DFT results

L10 VRh / HSE06 / volume 13.2 Å³ per atom [observed: volume = 13.58 Å³/atom (diffraction)]
A15 trichromium silicide / HSE06 / volume 11.0 Å³ per atom [observed: volume = 11.81 Å³/atom (diffraction)]
Cu3CeBi2 (P-3m1) / GGA-PBEsol / volume 20.4 Å³ per atom
Ca3Mg2Cu2As4 (P-3m1) / r²SCAN / volume 21.3 Å³ per atom
Ge2Y2S5 (P-3m1) / LDA / volume 21.5 Å³ per atom
CMo2 (P-3m1) / GGA-PBEsol / volume 12.3 Å³ per atom
HgAs2 (Fmmm) / r²SCAN+rVV10+SOC / volume 24.0 Å³ per atom
Sr3Ca3PbS8 (R-3m) / GGA-PBEsol / volume 25.8 Å³ per atom
strontium tin oxide (Pm-3m), at 10 GPa / TPSSh / volume 12.8 Å³ per atom [observed: SrSnO3 (Pnma) at ambient pressure: volume = 13.07 Å³/atom (diffraction)]
Zn4SSeTe2 (I-42m) / r²SCAN / volume 24.7 Å³ per atom
gamma''-NbNi3 (I4/mmm), +1% uniaxial strain along [001] / GGA-PBEsol / volume 12.0 Å³ per atom [observed: unstrained NbNi3 (I4/mmm): volume = 12.14 Å³/atom (diffraction)]
LiLaSTe (P3m1) / HSE06 / volume 29.4 Å³ per atom